First-principles data

K₂PbBr₄ [C2/m] was studied in PET-MAD-S 1.6 (machine-learned potential), where its Hill-averaged shear modulus G_H equals 7.89 GPa, its Hill-averaged Young's modulus equals 20.14 GPa, its Poisson's ratio from the Hill-averaged bulk and shear moduli equals 0.276, its longitudinal wave velocity of the polycrystalline aggregate equals 2.542 km/s, its transverse elastic wave velocity in the polycrystal equals 1.413 km/s and its Debye characteristic temperature from elastic data equals 141.5 K.

Within PBEsol+DMFT, Fe₂Rh₂Pd₃ [R3m] is found to have a largest persistent d-electron local moment in the paramagnet of 2.697 Bohr magnetons and a largest unscreened (instantaneous) d-shell local moment of 2.909 Bohr magnetons.

PbZn₃S₂Se₂ [Cmm2] was studied in DFT (PBEsol), where its static k value equals 14.1.

InBPSb [P3m1] was studied in DFT (PBEsol), where its calculated direct band gap equals 0.476 eV.

C₅H₆N₂S₅ [P-1] was studied in rVV10 (remark: without LO-TO splitting), where its highest phonon wavenumber at q = 0 (without LO–TO splitting) equals 3223 cm^-1.

Within r2SCAN meta-GGA, strontium monoaluminate [P2₁] (under biaxial strain of -1.5% in the (100) plane, other dimensions fixed) is found to have a ⟨d_NN⟩ of 1.852 Å, a minimum distance from O to its nearest neighbors of 1.735 Å and a largest O–ligand distance in the first coordination shell of 1.766 Å.

Within DFT-LDA, Ir₄Sb₄TeS₃ [R3] is found to have a volume of 18.8 Å^3/atom.

Within r2SCAN+D3(BJ), ZrNbSnS₆ [Cm] is found to have an average distance from the Nb site to its 6 nearest neighbors of 2.485 Å.

Within HSE06 hybrid DFT, YTiF6 [Fm-3m] (-1% biaxial strain in the (110) plane) is found to have a calculated E_gap of 3.03 eV.

Ge [C2/m] was studied in SCAN+rVV10, where its calculated E_gap equals 0.00 eV.

Within HSE06 hybrid DFT, UIrGa₅ [P4/mmm] (+1% axial strain in the [100] direction) is found to have a volume of 17.9 Å^3/atom. When unstrained UIrGa5 (P4/mmm) is measured, the volume is 17.96 Å³/atom (diffraction).

MgTi₃Fe₄ [R-3m] was studied in r2SCAN meta-GGA (remark: doubtful), where its DOS within ~0.2 eV of E_F equals 0.653 states/eV per atom, its spin polarisation near the Fermi level equals -13.69 %, its Hill-averaged shear modulus G_H equals 61.12 GPa, its Hill-averaged Young's modulus equals 153.4 GPa, its elastic stiffness constant C11 equals 194.0 GPa and its elastic stiffness constant C12 equals 70.59 GPa.